When Al5InAsSb5 in Cm is calculated with PET-OMAD-S (machine-learned potential), the Debye temperature (elastic) is 261.9 K.
When SrPbTi<sub>2</sub>O<sub>6</sub> in #25 is calculated with DFT (PBEsol), the Debye temperature (elastic) is 472.2 K.
We ran DFT (PBE) on fcc Ni and found that its Debye temperature (elastic) is 495.8 K. Experimentally, Ni (Fm-3m) has a Debye temperature of 450 K (face-centered cubic, calorimetric, low-temperature specific heat).
We ran DFT (PBE) on In<sub>2</sub>GaN<sub>3</sub> in #8 and found that its Debye temperature (elastic) is 430.4 K.
When ZnTe in R3m is calculated with RPBE, the Debye temperature (elastic) is 200.2 K. Experiment gives ZnTe (F-43m) a Debye temperature of 220 K.
We ran DFT (PBEsol) on tetragonal NbRu and found that its Debye temperature (elastic) is 328.0 K.
When MgZn2O3 in P3m1 (on the lattice of CdZn2O3) is calculated with DFT (PBEsol), the Debye temperature (elastic) is 470.0 K.